First-principles data

At the WC level, HfO2 (Pca21) (+3% uniaxial strain along [100], other dimensions held) shows a computed band-gap energy of 4.3 eV. In the lab, HfO2 (phase not stated) shows a band gap of 5.6 eV (approximate, gate dielectric). At the GFN1-xTB (tight binding) level, W2MoReS8 (Imm2) (-1.2% uniaxial strain along [100]) (remark: doubtful: it relaxed to a cell whose proportions differ from the given one's by over 8%) shows a computed band-gap energy of 0.0 eV. At the PBEsol level, zirconium nitride fluoride (F-43m) shows a computed band-gap energy of 3.2 eV. According to PBEsol, MgZn2O3 (P3m1) (uniaxial strain ∥ [1-100]: -3%, transverse dimensions constant) has a computed band-gap energy of 1.2 eV. Experiment gives MgZn2O3 (alloy, P63mc) a band gap of 3.99 eV (film, optical transmission). At the PBE level, CoAsP (P2_1) (-1.2% (001) biaxial strain) shows a computed band-gap energy of 0.4 eV. According to mBJ, Ge2HfSnO6 (I4/m) has a computed band-gap energy of 2.3 eV. According to WC, Ge2Sc2Se5 (P-3m1) has a computed band-gap energy of 0.7 eV. According to LDA, CuIn2SnO6 (P-6m2) has a computed band-gap energy of 0.0 eV. According to HSE06@PBE, ordered Al0.5In1.5O3 (R3) (-3% (10-10) biaxial strain) has a computed band-gap energy of 3.2 eV. At the PBEsol level, ordered Hf0.5Ti0.5Ge (Amm2) (+1.5% shear deformation between [001] and [100]) shows a computed band-gap energy of 0.0 eV. According to B3PW91, SnSSe (P2/m) has a computed band-gap energy of 1.8 eV. As measured, SnSSe (alloy, P-3m1) has a band gap of 1.59 eV (nanostructure, diffuse reflectance). According to HSE06@PBE, CsNaHI (P4mm) has a computed band-gap energy of 4.0 eV.